formula; space group; system; experiment; method; remark; result
MgZnO2; P4/mmm; -; Mg0.5Zn0.5O (alloy): band gap 4.5 eV (film); GGA-PBEsol; -; "computed maximum bandgap in the neighbourhood of the Fermi energy 1.388 eV; computed electronic gap between occupied and empty levels 1.388 eV"
2H-SiC; -; P at the C position (PC), 1 in 24; -; revPBE+D3(BJ); doubtful; "net spin magnetisation per cell 0.406 Bohr magnetons; highest spin magnetic moment among all atomic sites 0.005 Bohr magnetons"
ZrSnS2Se2; P2/m; isolated sheet, 2 layers; -; PBE+D3(BJ); -; cleaving energy 0.4 J/m2
α-cristobalite SiO2; P41212; (001) surface, 10.6 Å film; SiO2 (phase not stated): mean surface energy 0.307 J/m² (silica); PBE+D3(BJ); doubtful: it includes the strain energy of another functional's geometry; γ_surf 2.1 J/m2
Ti2O3; R-3c; (0001) surface, 9.2 Å film; -; PBEsol+D3(BJ); -; γ_surf 2.4 J/m2
Ta3CN2; Amm2; (010) surface, 4.6 Å film; -; PET-MAD-S 1.6 (machine-learned potential); -; γ_surf 3.1 J/m2
ZrNb3Si2C6; P3m1; N at the C position (NC) (site 5 of 6), 16.7% N; -; AM05; -; N(E) within ~0.4 eV of E_F 0.418 states/eV per atom
SnSi5Ge6; Pm; -; -; r²SCAN; -; "a-axis length 6.907 Å; lattice parameter b 3.984 Å; cell parameter along the c axis 9.767 Å"
alpha-cristobalite GeO2; P41212; -; GeO2 (P42/mnm): volume 9.23 Å³/atom (diffraction); DFT-LDA; -; average volume per atom 14 Å³/atom
LaFeSi; P4/nmm; (100) surface, 16.2 Å film; -; revPBE; doubtful; computed electronic band gap 0.0 eV
Sc2Ge2S5; P-3m1; isolated sheet, 2 layers; -; rev-vdW-DF2; -; IP 6.2 eV
Sn4Se5S3; Cm; sheet, 2 layers; -; r2SCAN+D3(BJ)-ATM; -; cleaving energy 0.3 J/m2
ordered Zn0.75Hg0.25S; P-43m; -; -; WC; doubtful: it includes the strain energy of another functional's geometry; heat of formation -0.6 eV atom⁻¹
NaLaGa8 (0 1 0); C2/m; 4.4 Å film; -; PET-OMAD-S (machine-learned potential); -; γ_surf 0.7 J/m2
IrInBi; F-43m; Si at the Bi position (SiBi), 1 in 8; -; DFT-LDA; -; N(E) within ~0.4 eV of E_F 0.480 states/eV per atom
3R-MoSe2; -; isolated sheet, 2 layers; bulk MoSe2 (P63/mmc): smallest direct gap 1.42 eV (bulk); HSE06@PBE; -; computed minimum direct energy gap 1.889 eV